{"formula": "silicon diselenide", "sg": "Ibam", "case": "keeping the SiS2 lattice", "xc": "HSE06+D3(BJ)", "computed electronic band gap [eV]": 2.2, "observed": "unstrained SiSe2 (phase not stated): band gap 2.4 eV"}
{"formula": "InScAl3N5", "sg": "R3m", "xc": "GGA-PBEsol", "computed min. direct gap [eV]": 1.549}
{"formula": "As4S7", "sg": "P-1", "xc": "r2SCAN+D3(BJ)", "lowest ω_opt(Γ) (< 0 if imaginary) [cm-1]": -96.24}
{"formula": "Pb2ZnSe3", "sg": "Cc", "case": "on the lattice of Cd2ZnSe3", "xc": "r²SCAN", "remark": "without LO-TO splitting", "ω_max(Γ) [cm-1]": 264}
{"formula": "Y4Te3S4", "sg": "C2/m", "case": "+2.4% shear strain between [100] and [010]", "xc": "r²SCAN", "mean nearest-neighbour distance [Å]": 2.748, "shortest center-to-vertex distance in the S coordination polyhedron [Å]": 2.676, "longest S bond length in the first coordination shell [Å]": 2.761}
{"formula": "MgZnSn2As4", "sg": "I-4", "xc": "PET-OMat-S (machine-learned potential)", "GH [GPa]": 24.04, "VRH-averaged elastic modulus E [GPa]": 62.06, "elastic stiffness constant C11 [GPa]": 68.40, "elastic stiffness constant C12 [GPa]": 38.95, "elastic stiffness constant C13 [GPa]": 39.47, "elastic stiffness constant C33 [GPa]": 72.21}
{"formula": "BaCuZnGa2", "sg": "I-4m2", "xc": "HSE", "remark": "without LO-TO splitting", "ω_max(Γ) [cm-1]": 181}
{"formula": "SrZnSeO5", "sg": "C2/c", "xc": "r²SCAN", "electron band mass [mₑ]": 0.36}
{"formula": "HfNb4", "sg": "C2/m", "xc": "r²SCAN", "remark": "without LO-TO splitting", "ω_max(Γ) [cm-1]": 173}
{"formula": "SrSnO3", "sg": "R-3c", "xc": "DD-RSH-CAM", "computed electronic band gap [eV]": 4.9, "observed": "SrSnO3 (Pnma): band gap 3.93 eV"}
{"formula": "TaB2", "sg": "I41/amd", "xc": "GGA-PBEsol", "electronic density of states near the Fermi level (within about 0.2 eV) [states/eV per atom]": 0.298, "GH [GPa]": 217.4, "VRH-averaged elastic modulus E [GPa]": 532.2, "elastic stiffness constant C11 [GPa]": 555.7, "elastic stiffness constant C12 [GPa]": 206.7, "elastic stiffness constant C13 [GPa]": 179.3, "observed": "TaB2 (P6/mmm): shear modulus 228 GPa (powder), Young's modulus 551 GPa"}
{"formula": "IrPdCuGa", "sg": "F-43m", "xc": "HSE", "volume per atom [Å3/atom]": 13}
{"formula": "ScAgAu", "sg": "I4mm", "xc": "GGA-PBEsol", "remark": "without LO-TO splitting", "ω_max(Γ) [cm-1]": 224}
{"formula": "ordered Mg0.5Cd0.5Te", "sg": "R3m", "case": "uniaxially strained by -3% along [0001]", "xc": "GGA-PBEsol", "volume per atom [Å3/atom]": 33}
{"formula": "TiSn2S3Se3", "sg": "P3m1", "xc": "r2SCAN+D3(BJ)", "E_form [eV per atom]": -0.8}
{"formula": "CsIrSe2", "sg": "R3m", "xc": "GGA-PBEsol", "compression modulus [GPa]": 63}
{"formula": "defect chalcopyrite zinc thiogallate", "xc": "GLLB-SC", "computed electronic band gap [eV]": 4.0}
{"formula": "Sc2TiRh3", "sg": "P4/mmm", "xc": "DFT-LDA", "volume per atom [Å3/atom]": 15}
{"formula": "CdPbF6", "sg": "R-3", "xc": "N12", "remark": "doubtful: it includes the strain energy of another functional's geometry", "E_form [eV per atom]": -2.1}
{"formula": "MgAg2SnSe4", "sg": "P-42m", "case": "+3% strain along the [001] axis, no transverse cell relaxation", "xc": "GGA-PBEsol", "lowest ω_opt(Γ) (< 0 if imaginary) [cm-1]": 12.40}
{"formula": "Na2AlGaTe4", "sg": "I-42m", "xc": "r²SCAN", "orientationally averaged effective hole mass (harmonic average) [mₑ]": 0.513}
{"formula": "SnSiSSe3", "sg": "P3m1", "xc": "r2SCAN+D3(BJ)", "computed min. direct gap [eV]": 1.338}
{"formula": "ZrTa2Rh9", "sg": "P-3m1", "case": "uniaxially strained by -1% along [11-20]", "xc": "vdW-DF3-opt2", "electronic density of states near the Fermi level (within about 0.4 eV) [states/eV per atom]": 0.692}
{"formula": "CdO", "sg": "Fm-3m", "xc": "r2SCAN+rVV10", "electronic density of states near the Fermi level (within about 0.4 eV) [states/eV per atom]": 0.261}